Computed values

r²SCAN gives Fe3As2O8 (P-1) (-1% biaxial strain in the (001) plane) a net magnetic moment μ of 0.92 μ_B/atom.
SevenNet-0 (machine-learned potential) gives AlB2-type TaB2 (P6/mmm) a bulk modulus B0 of 306 GPa. Experiment gives it a bulk modulus of 336.3 GPa (AlB2-type hexagonal, powder, equation of state from high-pressure X-ray diffraction).
PBEsol predicts that CsRbAg2SSe (Amm2) has an electron band mass of 0.45 m_0.
mTASK predicts that IrPd2 (I4/mmm) has an average DOS within approximately ±0.2 eV of the Fermi level of 1.642 states/eV per atom and an average Fermi velocity of 3.447 10⁵ m/s.
HSE06 predicts that Hf2Zr4RuSn2 (Amm2) has a calculated energy band gap of 0.00 eV.
HSE06 predicts that V7Zn (I4/mmm) (remark: without LO-TO splitting) has a highest phonon wavenumber at q = 0 (without LO–TO splitting) of 299 cm^-1.
r²SCAN predicts that Zn4Pb3Se3Te4 (R3m) has an atomic volume of 31.9 A^3/atom.
rVV10 gives C6H14O5 (C2) (remark: doubtful) a direction-averaged hole mass mh (harmonic mean) of 2.664 m_0.
PBEsol+SOC predicts that TlNiInF6 (P312) has a maximum site-projected spin moment of 1.660 μB and a maximum absolute site-resolved orbital moment m_orb of 0.163 μB.
MACE-MPA-0 (machine-learned potential) predicts that NbW2AgAl5 (C2) (+1% biaxial strain in the (100) plane) has an atomic volume of 16.0 A^3/atom.
r²SCAN predicts that V6Pt7 (R-3m) (remark: doubtful) has a net magnetic moment μ of 0.28 μ_B/atom.
r²SCAN gives Cr3Te2Se2 (C2/m) a Cr-site bond length averaged over the 6 nearest neighbours of 2.690 angstrom.
optB88-vdW gives Nb4Mo8IrRh3 (Cm) an average DOS within approximately ±0.4 eV of the Fermi level of 1.112 states/eV per atom.
HSE06 predicts that Sc2Bi2TeSe (P4mm) has an E_form of -0.92 eV atom⁻¹.
PBEsol predicts that vacancy-ordered double perovskite Cs2TeBr6 (Fm-3m) (+1.5% uniaxial strain along [001], other dimensions held) has an electron band mass of 0.40 m_0.
SCAN gives Mn2C (Pnnm) (+1.6% uniaxial strain along [010], other dimensions held) a net magnetic moment μ of 1.76 μ_B/atom.
PBEsol gives Fe13Sn3 (Pm-3m) an average DOS within approximately ±0.4 eV of the Fermi level of 0.884 states/eV per atom, a spin polarization near EF of -25.92 % and a maximum site-projected spin moment of 2.614 μB.
SevenNet-0 (machine-learned potential) predicts that Ti2GaC (R3m) (uniaxially strained by -1% along [1-100]) has a strain energy per atom of 0.805 meV per atom and a stress along the uniaxial loading direction (positive for tension) of -1.871 GPa.
PBEsol gives ZnSc2SnO6 (R3) a c13 of 109.9 GPa, a c33 of 229.2 GPa, a c44 of 59.67 GPa, a Poisson's ratio (Voigt–Reuss–Hill average) of 0.332, a longitudinal sound speed in the polycrystalline material of 6.932 km s⁻¹ and a transverse acoustic velocity vT in polycrystalline form of 3.479 km s⁻¹.
r²SCAN predicts that YbHg2P2 (P-3m1) (remark: doubtful: the average over energy may be far from the value at the Fermi level itself, and can even change the other way) has an average DOS within approximately ±0.2 eV of the Fermi level of 0.970 states/eV per atom.
PET-OMat-S (machine-learned potential) gives TaW2Rh (Fm-3m) a frequency of the lowest Γ-point optical mode (negative values denote imaginary frequencies) of 77.93 cm^-1.
r²SCAN predicts that K2SrMnV2O8 (P-3m1) (remark: doubtful) has a direction-averaged hole mass mh (harmonic mean) of 7.537 m_0.
LDA gives VFeRhPt (Pmmm) (at 12 GPa) a net magnetic moment μ of 0.00 μ_B/atom.
sX-LDA gives La2CdZnP2O2 (P-4m2) (lattice parameters set to La2CdZnAs2O2 values) a calculated Eg^dir of 1.577 eV.